{"formula": "Na2RbPS4", "sg": "I-42m", "xc": "DFT (PBEsol)", "compression modulus [GPa]": 24}
{"formula": "triclinic AlInCu2Se2S2", "sg": "No. 1", "xc": "DFT (LDA)", "electron effective mass [m0]": 0.10}
{"formula": "ZrVSi", "sg": "P4/nmm", "xc": "hybrid DFT (HSE06)", "DOS within ~0.2 eV of EF [states/eV per atom]": 0.345}
{"formula": "tetragonal Sn2Ta5Hf", "sg": "No. 115", "xc": "r2SCAN+D3(BJ)+SOC", "ΔHf [eV/atom]": -0.10}
{"formula": "GeF4", "sg": "I-43m", "case": "at 1 GPa", "xc": "r2SCAN+rVV10", "volume [A^3/atom]": 13.5, "measured": "GeF4 (I-43m) at ambient pressure: volume = 16.50 Å³/atom (diffraction)"}
{"formula": "orthorhombic CuCe2O4", "sg": "No. 64", "xc": "DFT (PBEsol)", "ΔHf [eV/atom]": -2.55}
{"formula": "rhombohedral AgSr2O2Br", "sg": "No. 166", "xc": "DFT (r2SCAN)", "lattice parameter a [angstrom]": 4.012, "lattice parameter c [angstrom]": 29.92, "ρ_calc [g/cm3]": 4.717, "mean distance to the closest neighbouring atom [angstrom]": 2.363}
{"formula": "orthorhombic InKO2", "sg": "No. 33", "xc": "r2SCAN+rVV10", "hole effective mass mh* harmonically averaged over directions [m0]": 2.036}